Simulation summary

With r²SCAN, we obtain for HfTiSi2 in Cmmm, No. 65 (P = 5 GPa) an electronic density of states near the Fermi level (within about 0.2 eV) of 0.428 states/eV per atom.
With GGA-PBEsol, we obtain for PbGe3S4 in Cm, No. 8 an effective mass of electrons of 0.22 m₀.
With GGA-PBEsol, we obtain for Al3PAs2 in P3m1, No. 156 a directionally averaged hole effective mass (harmonic mean) of 0.269 m₀, a Hill shear modulus of 41.45 GPa, a Young's modulus (Voigt–Reuss–Hill average) of 105.4 GPa, an elastic stiffness coefficient c11 of 140.3 GPa and an elastic stiffness coefficient c12 of 49.54 GPa.
When unstrained HfO2 (phase not stated) is measured, the density is 10.2 g/cm³. Calculations on t-HfO2 (-2% isotropic strain within the (001) plane) with GGA-PBEsol yield a lattice parameter along the a axis of 3.481 Å, a c-axis length of 5.180 Å, a theoretical density of 11.14 g/cc, an avg. NN distance r_NN of 2.037 Å, a distance from oxygen to the closest atom in its first coordination shell of 2.037 Å and a longest O–neighbour distance in the first coordination sphere of 2.037 Å.
In the lab, Si3N4 (Fd-3m) shows a band gap of 4.8 eV (c (cubic)). With r²SCAN, we obtain for cubic Si3N4 a calculated direct band gap of 4.050 eV.
With SevenNet-0 (machine-learned potential), we obtain for Zn2SSe in P3m1, No. 156 (+2% isotropic strain within the (0001) plane) a lowest zone-center optical phonon frequency (negative if imaginary) of 67.51 cm⁻¹.
With HSE06@PBE, we obtain for ZnGaAlO4 in Imma, No. 74 (+2.4% isotropic strain within the (001) plane) a calculated energy gap of 4.9 eV.
As measured, Si (Fd-3m) has a highest zone-centre phonon of 521 cm⁻¹ (at room temperature, by Raman spectroscopy). With r²SCAN, we obtain for BC8 Si (remark: without LO-TO splitting) a highest optical phonon frequency at Γ of 462 cm⁻¹.